BaSrLa2Pt8 [Immm], constrained to the BaSrLa2Au8 lattice; PET-MAD-S 1.6 (machine-learned potential) (remark: without LO-TO splitting); highest zone-center phonon frequency: 131 cm-1
BaPtNiAs2 [I-4m2]; SevenNet-0 (machine-learned potential) (remark: without LO-TO splitting); highest zone-center phonon frequency: 196 cm-1
AgNiIn2Bi2 [F222]; HSE (remark: without LO-TO splitting); highest zone-center phonon frequency: 146 cm-1
Li4PbSb2 [R-3m]; HSE (remark: without LO-TO splitting); highest zone-center phonon frequency: 358 cm-1
BaSrAgBi [F-43m], +3% equibiaxial strain in (111); r²SCAN (remark: without LO-TO splitting); highest zone-center phonon frequency: 100 cm-1
As4SiS8 [F-43m]; r²SCAN (remark: without LO-TO splitting); highest zone-center phonon frequency: 470 cm-1
CsCO3 [R-3c]; HISS (remark: without LO-TO splitting); highest zone-center phonon frequency: 1484 cm-1
GaBrI2 [Cm], constrained to the AlBrI2 lattice; rVV10 (remark: without LO-TO splitting); highest zone-center phonon frequency: 273 cm-1
Ga5As4Sb [R3m]; GFN1-xTB (tight binding) (remark: without LO-TO splitting); highest zone-center phonon frequency: 244 cm-1
Ba2SeH2 [I4/mmm], -0.5% equibiaxial strain in (100); HISS (remark: without LO-TO splitting); highest zone-center phonon frequency: 889 cm-1
As2SnSe5 [P1]; r²SCAN+D3(BJ) (remark: without LO-TO splitting); highest zone-center phonon frequency: 277 cm-1
YNiRh [P-6m2]; HSE (remark: without LO-TO splitting); highest zone-center phonon frequency: 299 cm-1
chalcopyrite ZnSiP2 [I-42d], +0.8% [100] uniaxial strain; GGA-PBEsol (remark: without LO-TO splitting); highest zone-center phonon frequency: 481 cm-1; vs observed: unstrained ZnSiP2 (I-42d): highest zone-centre phonon = 494 cm⁻¹ (optical phonon spectroscopy)
AcGaF6 [R-3m], at 16 GPa; HSE (remark: without LO-TO splitting); highest zone-center phonon frequency: 663 cm-1
V3B4 [Immm], +1% [100] uniaxial strain; GGA-PBEsol (remark: without LO-TO splitting); highest zone-center phonon frequency: 916 cm-1
Be2SnGeBi2As2 [C2]; GGA-PBEsol (remark: without LO-TO splitting); highest zone-center phonon frequency: 492 cm-1
SrO2 [Immm]; vdW-DF2 (remark: without LO-TO splitting); highest zone-center phonon frequency: 757 cm-1; vs observed: SrO2 (I4/mmm): highest zone-centre phonon = 865 cm⁻¹ (powder, Raman)
MoNi [P4/nmm], on the lattice of TaNi; GGA-PBEsol (remark: without LO-TO splitting); highest zone-center phonon frequency: 182 cm-1
ZrS2 [Fd-3m]; r²SCAN (remark: without LO-TO splitting); highest zone-center phonon frequency: 331 cm-1; vs observed: ZrS2 (P-3m1): highest zone-centre phonon = 335 cm⁻¹ (Raman at room temperature)
Co2Si [Fm-3m], +2% equibiaxial strain in (001); HSE (remark: without LO-TO splitting); highest zone-center phonon frequency: 433 cm-1
VW2CN2 [C2], at 10 GPa; GGA-PBEsol (remark: without LO-TO splitting); highest zone-center phonon frequency: 760 cm-1
W2Ti [Cmcm]; MACE-MPA-0 (machine-learned potential) (remark: without LO-TO splitting); highest zone-center phonon frequency: 267 cm-1
ScPt2Ga [P6_3/mmc]; PET-OMat-S (machine-learned potential) (remark: without LO-TO splitting); highest zone-center phonon frequency: 211 cm-1
rock-salt InN [Fm-3m], -2.4% biaxial strain in the (110) plane, other dimensions held; optB88-vdW (remark: without LO-TO splitting); highest zone-center phonon frequency: 320 cm-1; vs observed: InN (F-43m): highest zone-centre phonon = 457 cm⁻¹ (film, Raman scattering)